Computed values

| crystal | symmetry | system | theory | remark | work function φ [eV] | experimental value |
|---|---|---|---|---|---|---|
| (0 0 1) orthorhombic PdSn4 surface | Ccce | 13.1 Å film | DFT (PBE) | - | 4.21 | - |
| (1 0 0) tetragonal CaBe2Ge2 surface | P4/nmm | 6.0 Å film | PBEsol+D3 | - | 4.19 | - |
| (0 0 1) pyrite-type copper diselenide surface | - | 12.0 Å film | DFT (PBE) | - | 5.00 | - |
| (11-20) rhombohedral Fe5Ni surface | R-3m | 7.8 Å film | DFT (PBE) | - | 4.10 | - |
| cubic Au (gold) | Fm-3m | (1 1 1) face, 14.1 Å film | DFT (r2SCAN) | - | 5.19 | work function 5.31 eV (fcc, (111) face) |
| (0 0 1) orthorhombic MoPt surface | Pmma | 14.7 Å film | r2SCAN+rVV10 | - | 5.26 | - |
| TiGeSi | F222 | (110) surface, 6.3 Å film | DFT (PBE) | - | 4.66 | - |
| CoPtGeSi | P21 | (100) surface, 9.5 Å film | DFT (PBEsol) | - | 4.71 | - |
| monoclinic HfSnSe2Te2 | Pm | nanosheet, 1 layer | r2SCAN+D3(BJ) | doubtful | 5.53 | - |
| (1 0 1) tetragonal BaCr2As2 surface | I4/mmm | 3.8 Å film | DFT (PBE) | not the ground state | 3.63 | - |
| (1 1 0) tetragonal Al2MnCu surface | P4/mmm | 4.0 Å film | DFT (PBEsol) | - | 4.58 | - |
| GaSe | - | Fe substituting for Ga in a sheet, 1 in 18 | DFT (PBEsol) | - | 4.95 | - |
| La3Sc | Imm2 | (100) surface, 9.0 Å film | optB88-vdW | - | 3.02 | - |
| (1 0 0) orthorhombic ordered W0.5Mo0.5N surface | Pnnm | 9.8 Å film | DFT-LDA | - | 4.81 | - |
| (1 0 0) monoclinic CoNiSi4 surface | C2/m | 6.2 Å film | DFT (PBE) | - | 4.98 | - |
| (0 0 1) orthorhombic PtSn4 surface | Ccce | 9.8 Å film | PW91 | - | 4.34 | PtSn4 (orthorhombic PtSn4, Ccce): work function 4.7 eV (film, (010) face, photoemission secondary electron cut-off) |
| (1 1 0) tetragonal Fe2Ni surface | I4/mmm | 7.0 Å film | DFT (PBE) | - | 4.40 | - |
| Ba2N | R-3m | (10-11) surface, 10.1 Å film | DFT (r2SCAN) | - | 2.01 | - |
| (0 0 1) orthorhombic Ti2NbCN2 surface | Immm | 9.1 Å film | DFT (PBE) | - | 3.02 | - |
| (0 1 0) monoclinic PdNiGe2 surface | P21/m | 7.0 Å film | BLYP | - | 4.17 | - |
| (0 1 0) orthorhombic RhPtO4 surface | Cmmm | 9.6 Å film | DFT (PBEsol) | - | 6.56 | - |
| Ru3RhCo2Al6 | P2/m | (100) surface, 6.2 Å film | DFT (r2SCAN) | - | 4.78 | - |
| (0 1 0) monoclinic Ti5VC6 surface | C2/m | 4.5 Å film | DFT (PBE) | - | 3.54 | - |
| (1 0 0) orthorhombic PtIrSi2 surface | Pmn21 | 3.5 Å film | revPBE | - | 4.61 | - |